When cubic ScRh2Bi [Fm-3m] is calculated with DFT-r2SCAN, the atomic volume is 18 Å^3/atom.

We ran DFT-r2SCAN on tetragonal ZnGa5Bi [P4/mmm] and found that its atomic volume is 20 Å^3/atom.

We ran r²SCAN+U+rVV10 on monoclinic RbCaTiBr6 [C2/c] and found that its atomic volume is 35 Å^3/atom.

When monoclinic Cs2PuBr5Cl [Cm] is calculated with r²SCAN+U, the atomic volume is 38 Å^3/atom.

When orthorhombic RbMgCrF6 [Imma] is calculated with r²SCAN+U, the atomic volume is 15 Å^3/atom.

When orthorhombic K7BiO2 [Cmmm] is calculated with r²SCAN+rVV10, the atomic volume is 31 Å^3/atom.

We ran DFT-r2SCAN on SrCa2Au3 [P4/mmm] and found that its atomic volume is 25 Å^3/atom.

When Y5Pt2Sb [I4/mcm] is calculated with DFT-r2SCAN, the atomic volume is 26 Å^3/atom.

In experiments on PbAlO(BO3) (Pnma), the volume is 11.33 Å³/atom (diffraction). When PbAlO(BO3) [Pnma] is calculated with DFT-r2SCAN, the atomic volume is 12 Å^3/atom.

We ran r²SCAN+rVV10 on Ca5Sn2Te2 [Cmce] and found that its atomic volume is 30 Å^3/atom.

When hexagonal Ca2La3Sn3 [P63/mcm] is calculated with DFT-r2SCAN, the atomic volume is 34 Å^3/atom.

When orthorhombic NiPtCuSn [Pmmm] is calculated with DFT-r2SCAN, the atomic volume is 14 Å^3/atom.